At the DFT-PBEsol level, KLaRu$_2$O$_6$ [P4/mmm] shows a volume of 11.9 Å³/atom.

According to DFT-PBEsol, ordered In$_{0.25}$Ga$_{0.75}$As [Pm] has a volume of 24.2 Å³/atom.

According to DFT (LDA), HfC [P6$_3$/mmc] has a volume of 14.2 Å³/atom.

According to DFT-PBE, MgCdZn$_4$O$_6$ [Cm] has a volume of 13.0 Å³/atom.

According to r2SCAN+D3(BJ), HfNbCN [P2/m] has a volume of 11.4 Å³/atom.

According to SevenNet-l3i5 (machine-learned potential), ordered SrZr$_{0.5}$Ti$_{0.5}$O$_3$ [P4mm] has a volume of 13.7 Å³/atom.

At the GFN1-xTB (tight binding) level, SnSi$_6$Ge$_7$ [R3] (+0.8% (0001) biaxial strain) shows a volume of 23.9 Å³/atom.

At the DFT-PBEsol level, BaW$_6$O$_{18}$ [P6mm] (+1.5% (0001) biaxial strain) shows a volume of 14.9 Å³/atom.

At the MACE-MPA-0 (machine-learned potential) level, Hf2CrN3 [C2/m] (C2/m order) shows a volume of 10.7 Å³/atom.

At the PBE+U level, Na$_3$Ag$_2$CoO$_4$ [Pmn2$_1$] shows a volume of 14.2 Å³/atom.

When Cu2MgSiSe4 (Pmn21) is measured, the volume is 21.98 Å³/atom (293 K, diffraction). According to DFT-PBE, Cu$_2$MgSiSe$_4$ [P$\bar{3}$m1] has a volume of 23.2 Å³/atom.

At the PET-OMAD-S (machine-learned potential) level, CsTlBr$_3$ [Pm$\bar{3}$m] (uniaxially strained by +3% along [110]) shows a volume of 37.7 Å³/atom.

At the DFT-PBE level, TiAl [P$\bar{6}$m2] (-1.6% (11$\bar{2}$0) biaxial strain) shows a volume of 16.6 Å³/atom.

At the DFT-PBE level, TaNbVN$_3$ [Pm] (-1.2% (100) biaxial strain) shows a volume of 10.1 Å³/atom.

When PbNb2O6 (R3m) is measured, the volume is 13.62 Å³/atom (diffraction). According to DFT-PBE, PbNb$_2$O$_6$ [R3] has a volume of 14.3 Å³/atom.

According to DFT-PBEsol, FeCoPdCu [Pmmm] (-1.5% biaxial strain in the (001) plane) has a volume of 11.9 Å³/atom.

At the MACE-MPA-0 (machine-learned potential) level, La$_3$FeAl$_2$O$_9$ [Cmmm] shows a volume of 11.5 Å³/atom.

At the DFT-PBEsol level, Fe$_4$CoNi$_3$ [P4mm] shows a volume of 10.8 Å³/atom.

According to PET-MAD-S 1.6 (machine-learned potential), YSc$_6$InN$_8$ [C2/m] (under 6 GPa pressure) has a volume of 11.6 Å³/atom.

According to DFT-PBE, TaV$_2$MoSe$_6$ [R3] (remark: doubtful) has a volume of 20.4 Å³/atom.

At the DFT-r2SCAN level, GaSb [P4/mmm] shows a volume of 25.3 Å³/atom.

According to RPBE, RbPb$_2$PBr$_2$ [P$\bar{6}$m2] has a volume of 35.5 Å³/atom.

Measurements on LaNiO3 (R-3c) find a volume of 11.30 Å³/atom (diffraction). At the DFT-PBEsol level, LaNiO3 [Pm-3m] shows a volume of 10.8 Å³/atom.

According to MACE-MPA-0 (machine-learned potential), ScCu$_4$In$_3$O$_8$ [C2/m] (-1.6% (001) biaxial strain) has a volume of 13.9 Å³/atom.